Computed values

Crystal & Space group & System & measured & Functional & Atomic volume [Å³/atom] \\
\hline
Ca$_{2}$TiGeN$_{4}$ & I$\bar{4}$ & -2% equibiaxial strain in (001) & - & DFT-PBEsol & 13.8 \\
GeTiO$_{4}$ & Cmmm & - & - & DFT-PBE & 10.3 \\
InB$_{7}$N$_{8}$ & Cmm2 & - & - & PBE+D3(BJ) & 9.8 \\
cubic MnZrF$_{6}$ & - & - & - & MACE-MPA-0 (machine-learned potential) & 18.3 \\
B82 Ni$_{2}$In & - & P = 8 GPa & Ni2In (P63/mmc) at ambient pressure: volume = 12.97 Å³/atom (diffraction) & DFT-PBEsol & 12.9 \\
AgCu3Ru2S6 & C2/m & - & - & rev-vdW-DF2 & 19.4 \\
PtCdPb & F$\bar{4}$3m & - & - & SevenNet-l3i5 (machine-learned potential) & 24.8 \\
Ag$_{5}$PdSn$_{2}$ & Pmm2 & - & - & DFT-PBE & 18.8 \\
LiSbTe$_{2}$ & R$\bar{3}$m & - & - & PET-MAD-S 1.6 (machine-learned potential) & 28.3 \\
GeSi7 & Pm & - & - & DFT (r2SCAN) & 20.4 \\
Hf2GeSiO8 & Pmmm & - & - & PET-OMAD-S (machine-learned potential) & 10.7 \\
BeZnSeTe & P3m1 & +1.5% equibiaxial strain in (0001) & - & MACE-MPA-0 (machine-learned potential) & 23.8 \\
HgCdSTe & P3m1 & [11$\bar{2}$0] axis strained uniaxially by -0.75% & - & Stillinger-Weber (force field) & 28.9 \\
PbSnBi2 & R3m & - & - & DFT-PBE & 34.4 \\
CuBr & P63mc & - & volume = 23.77 Å³/atom (diffraction) & SevenNet-0 (machine-learned potential) & 23.1 \\
cubic Rb$_{2}$SiF$_{6}$ & - & [001] axis strained uniaxially by -0.5% & - & DFT (r2SCAN) & 16.5 \\